DFT results

Crystal; Symmetry; System; observed; Method; Result
cubic strontium titanium oxide; -; -; shear modulus 112.8 GPa (pulse-echo ultrasonics at ambient conditions), Young's modulus 285 GPa, C11 318.1 GPa (cubic, single crystal), C12 100.64 GPa (cubic, single crystal, 298 K), C44 123.6 GPa (cubic, single crystal); WC; "isotropic shear modulus μ (Hill approximation) 117.3 GPa; polycrystalline Young's modulus (Hill) 290.8 GPa; C11 349.9 GPa; C12 103.8 GPa; C44 113.6 GPa"
Al2NP; P-4m2, #115; -; -; PET-OMAD-S (machine-learned potential); "isotropic shear modulus μ (Hill approximation) 65.54 GPa; polycrystalline Young's modulus (Hill) 167.0 GPa; C11 231.0 GPa; C12 44.10 GPa; C13 95.36 GPa; C33 174.9 GPa"
MgZr2P3Cl; P4/mmm, #123; -; -; MACE-MPA-0 (machine-learned potential); "isotropic shear modulus μ (Hill approximation) 56.17 GPa; polycrystalline Young's modulus (Hill) 139.9 GPa; C11 177.3 GPa; C12 78.41 GPa; C13 20.88 GPa; C33 228.9 GPa"
ScAl3O6; R-3, #148; -; -; MACE-MPA-0+D3(BJ) (machine-learned potential); "isotropic shear modulus μ (Hill approximation) 105.0 GPa; polycrystalline Young's modulus (Hill) 263.2 GPa; C11 390.2 GPa; C12 122.7 GPa; C13 69.66 GPa; C33 318.3 GPa"
rock-salt thallous bromide; Fm-3m, #225; -; TlBr (Pm-3m): shear modulus 8.8 GPa, Young's modulus 24 GPa; r²SCAN; "isotropic shear modulus μ (Hill approximation) 6.47 GPa; polycrystalline Young's modulus (Hill) 17.48 GPa; C11 44.11 GPa; C12 7.07 GPa; C44 2.61 GPa"
Cu2GaScO4; P-3m1, #164; -; -; GGA-PBEsol; "isotropic shear modulus μ (Hill approximation) 50.14 GPa; polycrystalline Young's modulus (Hill) 135.7 GPa; C11 215.6 GPa; C12 80.62 GPa; C13 108.9 GPa"
Ta3Mo2CrN6; C2/m, #12; -; -; PET-OMat-S (machine-learned potential); "isotropic shear modulus μ (Hill approximation) 185.8 GPa; polycrystalline Young's modulus (Hill) 468.1 GPa"
Ti4HfCN4; R3m, #160; -; -; PET-MAD-S 1.6 (machine-learned potential); "isotropic shear modulus μ (Hill approximation) 164.0 GPa; polycrystalline Young's modulus (Hill) 403.2 GPa; C11 460.1 GPa; C12 140.7 GPa; C13 152.3 GPa; C33 424.0 GPa"
Li4FeF7; F-43m, #216; -; -; SevenNet-0 (machine-learned potential); "isotropic shear modulus μ (Hill approximation) 13.53 GPa; polycrystalline Young's modulus (Hill) 37.04 GPa; C11 55.90 GPa; C12 42.66 GPa; C44 21.75 GPa; Poisson's ratio (Voigt–Reuss–Hill average) 0.369"
AlNbC2; P3m1; -; -; PET-OMat-S (machine-learned potential); "isotropic shear modulus μ (Hill approximation) 35.81 GPa; polycrystalline Young's modulus (Hill) 100.1 GPa; C11 206.0 GPa; C12 171.0 GPa; C13 118.8 GPa; C33 240.5 GPa"
L21 Ru2TiSn; -; on the lattice of Ru2FeSn; -; MACE-MPA-0 (machine-learned potential); "isotropic shear modulus μ (Hill approximation) 121.9 GPa; polycrystalline Young's modulus (Hill) 313.3 GPa; C11 392.0 GPa; C12 168.2 GPa; C44 129.1 GPa; Poisson's ratio (Voigt–Reuss–Hill average) 0.285"
CoRuSi2; P4mm, #99; -; -; PET-OMat-S (machine-learned potential); "isotropic shear modulus μ (Hill approximation) 74.98 GPa; polycrystalline Young's modulus (Hill) 199.7 GPa; Poisson's ratio (Voigt–Reuss–Hill average) 0.332; longitudinal acoustic velocity (polycrystalline average) 6.419 km s⁻¹; polycrystalline transverse sound velocity 3.219 km s⁻¹; Debye temperature derived from elastic moduli 464.4 K"